Benchmark for C6H12CuN2O4 (P21/c)

### Volume
| source | value | notes |
|---|---|---|
| r2SCAN+rVV10 | 7.97 Å³/atom | calculated |
| lab | 8.45 Å³/atom | 123 K, diffraction |